NaGaSe2 (Ibam) | mTASK | directionally averaged hole effective mass (harmonic mean) 0.672 m0
Au (P6/mmm, hexagonal) | DFT (r2SCAN) | mean atomic volume 19 Å^3/atom; vs lab value: Au (Fm-3m): volume 16.96 Å³/atom (diffraction)
InSH (P6̄m2, hexagonal) | PET-OMAD-S (machine-learned potential) | second-order elastic constant C11 91.59 GPa | second-order elastic constant C12 117.4 GPa | second-order elastic constant C13 61.51 GPa | second-order elastic constant C33 163.0 GPa | second-order elastic constant C44 -3.62 GPa
NbWGe (P4/nmm, tetragonal) | DFT (r2SCAN) | DOS near E_F (about ±0.2 eV) 0.652 states/eV per atom
HCoOCl (P63mc), spins parallel | DFT (PBEsol) | calculated density 3.868 g/cc | mean NN distance 1.618 Å
K₄ThO₄ (C2/m, monoclinic) | DFT (PBEsol) (remark: doubtful) | directionally averaged hole effective mass (harmonic mean) 3.025 m0
CrAl₃ (I4/mmm, tetragonal), [001] axis strained uniaxially by -1% | SOGGA11 (remark: not the ground state) | net magnetic moment μ 0.4 Bohr magnetons per atom
Zn₃GeS₂Se₂ (Cmmm, orthorhombic) | DFT (r2SCAN) | optical reflectance for 589 nm light 37.91 % | refractive index n (λ = 589 nm) 3.111 | Im(ñ) at 589 nm 1.772 | refractive index n (λ = 193 nm) 1.319 | Im(ñ) at 193 nm 2.139
Bi2SbS4 (Imma) | optB86b-vdW | DOS near E_F (about ±0.4 eV) 0.337 states/eV per atom
CrFePt₂ (Pmm2, orthorhombic) | DFT (PBEsol) (remark: not the ground state; doubtful) | DOS near E_F (about ±0.4 eV) 1.026 states/eV per atom | degree of spin polarisation around E_F 1.59 % | largest local spin magnetic moment μ_spin 2.604 μ_B
U₃Si (I4/mmm, tetragonal) | hybrid DFT (HSE06) | DOS near E_F (about ±0.2 eV) 1.087 states/eV per atom | energy relative to the Pm3̄m phase -41.38 meV atom⁻¹
C₄H₆ (C2/m, monoclinic), (001) in-plane biaxial strain of -1.5% | r2SCAN+D3(BJ) (remark: doubtful) | directionally averaged hole effective mass (harmonic mean) 1.244 m0
SnHg₃S₄ (P4̄3m, cubic), (001) in-plane biaxial strain of -1% | PET-OMAD-S+D3(BJ) (machine-learned potential) | strain energy E_s -0.025 meV atom⁻¹ | mean biaxial stress (tension positive) -0.048 GPa
CaSiF6 (R-3), +1% uniaxial strain along [0001] | HSE06+BSE | binding energy E_b of the lowest-energy direct exciton 2.204 eV | optical reflectance for 589 nm light 2.919 % | refractive index n (λ = 589 nm) 1.412 | refractive index n (λ = 193 nm) 1.578 | Im(ñ) at 193 nm 0.000
Sn₃HfO₈ (C222, orthorhombic), cell parameters taken from Sn₃GeO₈ | BLYP | effective mass of electrons 0.36 m0
Pt₂Cu₃Al₅ (P4/mmm, tetragonal), [110] axis strained uniaxially by +2.4% | DFT (PBEsol) | DOS near E_F (about ±0.2 eV) 0.282 states/eV per atom | strain energy E_s 2.254 meV atom⁻¹ | uniaxial stress (tension positive) 2.634 GPa
Fr2KInCl6 (Fm-3m) | AK13 | Im(ñ) at 193 nm 0.000 | long-wavelength index of refraction (isotropic average) 1.525 | optical anisotropy Δn (n_e − n_o) 0.000
Ti₃Mo₅ (P4/mmm, tetragonal) | SG4 | mean atomic volume 15 Å^3/atom
CoAl2 (I4/mmm) | PET-OMat-S (machine-learned potential) | mean atomic volume 13 Å^3/atom
Mo5W4Al (P4/mmm) | SevenNet-l3i5 (machine-learned potential) | modulus of rigidity (Hill average) 63.36 GPa | aggregate Young's modulus Y (VRH) 175.0 GPa | second-order elastic constant C11 340.7 GPa | second-order elastic constant C12 209.0 GPa | second-order elastic constant C13 202.4 GPa | second-order elastic constant C33 299.1 GPa
TaMo₄Ni (P3m1, trigonal) | BEEF-vdW | DOS near E_F (about ±0.2 eV) 1.124 states/eV per atom
CsCl-type CoFe | HSE12s | calculated bandgap 0.0 eV; vs lab value: CoFe (phase not stated): band gap 0 eV (metallic, no gap)
C₅H₅N₃O (P1̄, triclinic), 6 GPa | r2SCAN+D3(BJ) | lowest optical phonon frequency at Γ (imaginary shown as negative) 66.70 cm-1
Cu₇Pb (Fm3̄m, cubic) | GFN1-xTB (tight binding) | mean atomic volume 16 Å^3/atom
PtHg₈ (I4/mmm, tetragonal) | DFT (LDA) | calculated bandgap 0.0 eV
NaAs4N3O6 (P6/mmm) | HSE06+D3(BJ) | calculated smallest direct gap 4.419 eV | directionally averaged hole effective mass (harmonic mean) 1.627 m0 | median energy of optical excitations 8.486 eV
BaCdS₂O₈ (R3̄, rhombohedral) | DFT (r2SCAN) | calculated smallest direct gap 5.445 eV
CeFe₃B₂ (P6/mmm, hexagonal) | SOGGA | mean atomic volume 11 Å^3/atom
CrFe₅Al₂ (I4/mmm, tetragonal) | DFT (PBEsol) | E_form -0.2 eV/atom
Al₇Sb₅As₂ (R3m, rhombohedral), 4.5 GPa | DFT (r2SCAN) | mean atomic volume 26 Å^3/atom
Hf₄AlC₂As (P6̄m2, hexagonal) | DFT (r2SCAN) | optical reflectance for 589 nm light 45.92 % | refractive index n (λ = 589 nm) 2.990 | Im(ñ) at 589 nm 2.489 | refractive index n (λ = 193 nm) 1.929 | Im(ñ) at 193 nm 1.875
C₄H₁₂I₂CuN₂₀ (P4nc, tetragonal) | rVV10 (remark: without LO-TO splitting) | top zone-centre optical mode 3446 cm-1